PbCuAu2Te4 (Fmm2) / r2SCAN / calculated band gap: 0.0 eV
Ni2BaSi (R-3m), (11-20) face, 12.0 Å slab / PBEsol / work function: 2.9 eV
SiGe5N8 (Pm), neutral Ge vacancy (site 3 of 5), 28-atom cell / HSE06 (remark: doubtful) / calculated widest gap near the Fermi level: 1.478 eV
Co3Fe5 (I4/mmm), (100) face, 7.9 Å slab / PBEsol / work function: 5.0 eV
SnCdSCl2 (Cmcm) / HSE12s / calculated smallest direct gap: 3.340 eV / hole mass (harmonic mean over directions): 1.589 m_e
SnPdLu (P31m), Hf_Lu defect, 1/9 substitution / r2SCAN / substitution energy: 1.0 eV
nickel aluminate (NiAl2O4) (I4_1/amd), Te_Al defect, 1/8 substitution / PBEsol+DMFT / largest lasting moment of a d shell in the paramagnet: 1.928 μB / largest instantaneous moment of a d shell: 1.950 μB
HfTeH2 (R3m), (11-20) face, 10.6 Å slab / MS0 / ionization potential: 4.9 eV
Zn2NiPd3 (Cmmm) / PET-OMat-S (machine-learned potential) / bulk modulus: 151 GPa
SnSeS, two-dimensional structure / HSE06@PBE / electron affinity: 5.1 eV
SnZnY (P6_3/mmc), In_Sn defect, 1/12 substitution / r2SCAN / lattice constant a: 4.462 Å / lattice constant c: 16.09 Å / mean distance from the doped site to its 3 nearest neighbours: 2.655 Å / change in volume per atom: -0.160 %
ZrHfC (P3m1), N_C defect, 1/9 substitution / r2SCAN / substitution energy: -1.9 eV
ordered Sr0.2Ca0.8O (C2/m) / PBEsol (remark: doubtful) / mean electron mass: 0.54 electron masses
SrCa2YPt (P2/m), K substituting for Sr, 1 in 6 / r2SCAN / density of states within about 0.4 eV of the Fermi level: 0.725 states/eV per atom
ordered ZnS0.6Se0.4 (Imm2), (100) face, 5.8 Å slab / r2SCAN / calculated smallest direct gap: 2.755 eV
HfPd2In (P4/mmm), neutral Hf-on-Pd antisite, 32-atom cell, from the pure elements / PBEsol / defect formation energy: 1.4 eV
SnAg3, (100) thin film, approximately 9 Å in thickness, {11-20}-oriented in the parent hexagonal frame, gold in place of the outermost silver / r2SCAN (remark: doubtful) / density of states within about 0.2 eV of the Fermi level: 0.431 states/eV per atom
Ga8Ag3CuV2Zr2 (Fmm2) / HSE06 (remark: doubtful: the cells may be in different spin or electronic states, so their differences needn't come from the stated change) / volume: 17 Å³ per atom
ordered Pt2ZnSi0.75Ge0.25 (Cm) / MACE-MPA-0 (machine-learned potential) / volume: 16 Å³ per atom
ordered RbLiZn0.5Cd0.5Se2 (C222) / HSE06 / energy of formation: -1.2 eV per atom
2H-gallium phosphide, Cl_P defect, 1/18 substitution / r2SCAN / substitution energy: 2.3 eV
Ag2MgGeSe4 (I-4) / PBEsol / bulk modulus: 54 GPa
V8Ir (I4/mmm), (100) surface, 17.8 Å film / PBEsol / density of states within about 0.2 eV of the Fermi level: 1.129 states/eV per atom
FeSi-type RuSi (P213), Br substituting for Si, 1 in 16 / HSE06 / calculated widest gap near the Fermi level: 0.355 eV / calculated gap between filled and empty levels: 0.000 eV [experiment: undoped RuSi (P213): band gap = 0.31 eV (activated resistivity)]